| Compound | Symmetry | System | Functional | Calculated band gap E_g [eV] | measured |
|---|---|---|---|---|---|
| Sc2Ru4ZnGa | #123 | - | DFT (PBEsol) | 0.0 | - |
| Ga2Al4PNAs4 | #8 | +1.5% shear strain between [001] and [010] | DFT (r2SCAN) | 0.7 | - |
| MoZr2N | #12 | - | WC | 0.0 | - |
| chalcopyrite cadmium germanium diphosphide | - | - | HISS | 2.1 | band gap 1.8 eV |
| ZrSnSSe3 | #156 | at 1.5 GPa | DFT-LDA | 0.3 | - |
| Al4PAs2Sb | #121 | - | DFT (r2SCAN) | 1.5 | - |
| HgSnS | P3m1 | - | DFT (r2SCAN) | 0.3 | - |
| Re4CoNiSn6 | #71 | - | DFT (PBEsol) | 0.0 | - |